Computed values

As measured, AlCaLiF6 (P-31c) has an optical gap of 11.07 eV (VUV absorption edge at 112 nm). trigonal AlCaLiF6 [P312, no. 149] was studied in HSE06, where its calculated smallest direct band-gap energy Eg,dir equals 10.33 eV.
elpasolite EuKCs2F6 was studied in HSE06, where its calculated smallest direct band-gap energy Eg,dir equals 5.32 eV.